Calculated properties

Sr15Cu8SnIr8O48 (#1) | r²SCAN+U (remark: the magnetic order is undecided) | net spin moment: 0.1 μB per atom
Bi8Sb7AsO32 (#2) | r²SCAN | volumetric mass density: 8.33 g cm⁻³ | energy above the convex hull of competing phases: 22 meV atom⁻¹ | atomization energy per atom: 4.15 eV/atom
Y3CuO6 (#2) | r²SCAN | cell volume per atom: 13 Å^3/atom
Li2TeS3 (#14) | a fit to the RPA's screening (on r²SCAN's bands) | inverse range of the dielectric screening: 1.20 Å⁻¹
Ba2CaTeO6 (Fm-3m), pH: 7 | a Pourbaix diagram (r²SCAN, with tabulated energies of ions and oxides) | thermodynamic driving force for aqueous decomposition at pH 7 and a potential of 1.23 V: 0.15 eV/atom | fraction of non-O, non-H atoms dissolved or released as gas at pH 7 and 1.23 V: 100 % | V(O-containing solid products)/V(parent) at pH 7, E = 1.23 V: 0.0
lanthanum oxysulphate (#15) | r²SCAN+rVV10 | incompressibility: 117 GPa
RbZr2(AsO4)3 (R-3c) | DD-RSH-CAM with spin-orbit coupling | calculated DD-RSH-CAM E_g(min. direct) − E_g(fundamental): 0.00 eV
Sr6HfO8 (#225) | r²SCAN | incompressibility: 94 GPa
Dy3Hg5Tl (#193), (10-10) facet | RPBE (remark: on the DyHg2 side of (10−10), next to Dy) | E_a(H2(g) dissociative adsorption, RPBE): 0.308 eV | DFT-RPBE transition state energy for dissociative chemisorption of H2: 0.31 eV
Zn24InGa23O24N24 (#8) | HSE | calculated bandgap: 1.8 eV
Ni8Zn (#139), (301) facet | r²SCAN | WF: 4.9 eV
Sr4Ag3Cd (#25) | r²SCAN | volumetric mass density: 5.00 g cm⁻³ | energy above the convex hull of competing phases: 6 meV atom⁻¹ | atomization energy per atom: 2.40 eV/atom | DOS at E_F: 0.57 per eV per atom
barytocalcite barium calcium carbonate, (10-1) facet | r²SCAN | surface energy σ: 0.5 J/m²
Y2Sc3Pd4Si6 (#71), (141) facet | r²SCAN | WF: 3.8 eV
SrCa3La2Sb2O12 (#1), (1-12) facet | r²SCAN | surface energy σ: 1.2 J/m²
strontium lithium aluminum nitride (#2) | DD-RSH-CAM with spin-orbit coupling | calculated DD-RSH-CAM E_g(min. direct) − E_g(fundamental): 0.29 eV
In7BSe20 (#8) | r²SCAN+rVV10 | volumetric mass density: 5.27 g cm⁻³ | energy above the convex hull of competing phases: 68 meV atom⁻¹ | atomization energy per atom: 3.19 eV/atom
BaLaCuS3 (#62) | HSE | calculated bandgap: 1.9 eV
NdGaTe2 (#11) | the study of doping limits (r²SCAN+rVV10, against HSE06's band edges) | E_C − E_F at the n-type doping limit: 0.41 eV | p-type pinning level E_pin − E_VBM: -0.04 eV | lower of the n-type and p-type doping limits: -0.04 eV
La3Ga4Ge4 (#71), (105) facet | r²SCAN+rVV10 | WF: 3.9 eV
LiZn14Ge16SbO48 (#146), treated as non-magnetic | r²SCANh | ΔE_f: -1.8 eV/atom
ZnMnCl4 (#63) | r²SCAN+U+rVV10 | ΔE_f: -1.5 eV/atom
LaAu2Zn4 (#136) | r²SCAN | ΔE_f: -0.5 eV/atom
LaAs5 (P21/m) | HSE | calculated E_g (direct): 0.46 eV | calculated E_g (with SOC): 0.46 eV